{"formula": "skippenite (Bi2Se2Te)", "case": "-0.75% biaxial strain in the (0001) plane", "expt.": "unstrained Bi2Se2Te (alloy, R-3m): band gap 0.25 eV (ARPES at 10-80 K)", "xc": "HSE06+D3(BJ)", "computed VBM–CBM gap [eV]": 1.1}
{"formula": "orthorhombic CsMgZn3P3", "sg": "Pmm2", "xc": "DFT-HSE06", "computed VBM–CBM gap [eV]": 1.3}
{"formula": "trigonal AlBP2", "sg": "P3m1", "xc": "LC-ωPBE", "computed VBM–CBM gap [eV]": 5.7}
{"formula": "monoclinic ordered ZrTe0.75Se0.25", "sg": "C2", "xc": "DFT-HSE06", "computed VBM–CBM gap [eV]": 0.0}
{"formula": "Zr4Si3Ge", "sg": "Pm", "xc": "DFT-r2SCAN", "computed VBM–CBM gap [eV]": 0.0}
{"formula": "monoclinic Ca2AgAuO4", "sg": "C2/m", "xc": "DFT-HSE06", "computed VBM–CBM gap [eV]": 2.4}
{"formula": "rhombohedral MoS2", "sg": "R-3m", "case": "on the lattice of HfS2", "xc": "DFT-HSE06", "computed VBM–CBM gap [eV]": 0.0}
{"formula": "monoclinic Sc2CuAgSn2S6", "sg": "Cm", "case": "-1% uniaxial strain along [100]", "xc": "GW (G₀W₀@r2SCAN)", "computed VBM–CBM gap [eV]": 1.5}
{"formula": "tetragonal SrZnSi2N4", "sg": "I-4", "xc": "GW (G₀W₀@HSE06)", "computed VBM–CBM gap [eV]": 3.6}
{"formula": "tetragonal YCuSi", "sg": "P4/nmm", "xc": "DFT-HSE06", "computed VBM–CBM gap [eV]": 0.0}
{"formula": "MgSn3O4", "sg": "I4mm", "xc": "revM11", "computed VBM–CBM gap [eV]": 6.6}
{"formula": "trigonal CaCo2O6", "sg": "P-31m", "case": "on the lattice of CaIr2O6", "xc": "PBEsol+SOC", "computed VBM–CBM gap [eV]": 0.0}
{"formula": "rhombohedral In2Ga3NAs4", "sg": "R3m", "case": "+3% biaxial strain in the (0001) plane", "xc": "AM05", "computed VBM–CBM gap [eV]": 0.0}
{"formula": "monoclinic V2Pd8NiRu", "sg": "C2/m", "case": "+1.6% uniaxial strain along [010]", "xc": "HISS", "computed VBM–CBM gap [eV]": 0.0}
{"formula": "orthorhombic ScIn2N3", "sg": "Immm", "xc": "DFT (LDA)", "computed VBM–CBM gap [eV]": 0.8}
{"formula": "orthorhombic Al3P2As", "sg": "Imm2", "case": "at 3 GPa", "xc": "DFT (LDA)", "computed VBM–CBM gap [eV]": 1.3}